Co2NbNiSi2 (Pmn21, orthorhombic) by SevenNet-l3i5 (machine-learned potential) → bulk modulus 210 GPa
Cd3MnS4 (Amm2, orthorhombic) by PBE → mean electron effective mass 0.10 m_e
Br6CaRb2Sn (P4/mmm, tetragonal), on the lattice of Rb2PbSnBr6 by PBE → mean distance to the nearest neighbour 3.187 Å, mean distance from the Ca site to its 6 nearest neighbours 2.951 Å
AlCoRuTa (P4mm, tetragonal) by PBEsol (remark: without LO-TO splitting) → highest zone-center phonon frequency 374 cm-1
La2NiSb4Zn (P-4m2, tetragonal), -2.4% biaxial strain in the (110) plane by PBEsol → lattice constant a 4.309 Å, lattice constant c 10.08 Å, density 7.895 g/cm³, mean distance to the nearest neighbour 2.851 Å, shortest distance from Ni to its first shell of neighbours 2.643 Å, longest distance from Ni to its first shell of neighbours 2.643 Å
Fe3La4MnSi4 (P-4m2, tetragonal), +1.5% biaxial strain in the (110) plane by PBEsol → strain normal to the (110) plane -0.558 %
MnSe (P63/mmc), +1.5% biaxial strain in the (10-10) plane by MACE-MPA-0 (machine-learned potential) → volume 20.5 Å³/atom; vs experiment: unstrained MnSe (P63mc): volume 24.70 Å³/atom (diffraction)
Li3V2FeO6 (P-1) by PBE+U → volume 9.4 Å³/atom
FeSn8Zn (C222, orthorhombic) by PET-OMat-S (machine-learned potential) → formation energy 0.03 eV/atom
Cs3LuBr6 (Fm-3m), at 0.5 GPa by PET-OMAD-S (machine-learned potential) → volume 41.9 Å³/atom
BaGa9Ni2 (P6/mmm, hexagonal) by PBE → net magnetic moment 0.00 μB/atom
AlGa2N4Y (I-4, tetragonal), +1.6% uniaxial strain along [001] by PBEsol → hole mass (harmonic mean over directions) 1.793 m_e, energy relative to the unstrained cell 0.747 meV/atom, uniaxial stress, positive in tension 1.277 GPa
ordered Ge1.5Si1.5N4 (P-6, hexagonal) by optB88-vdW (remark: doubtful) → hole mass (harmonic mean over directions) 5.832 m_e
ordered BiSI0.5Cl0.5 (Pmn21, orthorhombic) by r2SCAN+D3(BJ) → formation energy -0.74 eV/atom
ordered PbS0.5Se0.5 (R-3m, rhombohedral) by LDA (VWN) → calculated band gap 0.34 eV; vs experiment: PbS0.5Se0.5 (alloy, Fm-3m): band gap 0.33 eV (300 K)
ordered In0.8Ga0.2P0.4Sb0.6 (R3m, rhombohedral) by PET-OMat-S (machine-learned potential) → bulk modulus 43 GPa
hcp copper, +0.75% biaxial strain in the (10-10) plane by MEAM (force field) → volume 11.9 Å³/atom; vs experiment: unstrained Cu (Fm-3m): volume 11.81 Å³/atom (diffraction)
K2NaAsCl6 (Fm-3m) by GW (G0W0 from PBE) → calculated band gap 4.93 eV
ordered W0.5Mo0.5N (P-3m1, trigonal), +2% biaxial strain in the (0001) plane by PBE → volume 10.4 Å³/atom
Ba3HfO9Ti2 (P-3m1, trigonal) by PBEsol (remark: doubtful) → hole mass (harmonic mean over directions) 1.170 m_e
InO3Sc (P3m1, trigonal) by r2SCAN → calculated band gap 2.80 eV
LuYAl2O6 (P4/mmm), on the lattice of LaYAl2O6 by PBEsol → hole mass (harmonic mean over directions) 0.739 m_e
B2O12Sr3V3 (P-62m, hexagonal) by PBE+U → largest spin moment on one atom 1.050 μB
As2BaCoMn (I-4m2, tetragonal) by PBE (remark: doubtful) → density of states within about 0.2 eV of the Fermi level 0.638 states/eV per atom, spin polarisation near the Fermi level 22.50 %, largest spin moment on one atom 2.743 μB